DFT results

* zinc-blende CdTe, +1% biaxial strain parallel to (001): PET-OMAD-S (machine-learned potential) volume 34.5 Å³/atom; vs measured: unstrained CdTe (F-43m): volume = 34.01 Å³/atom (diffraction)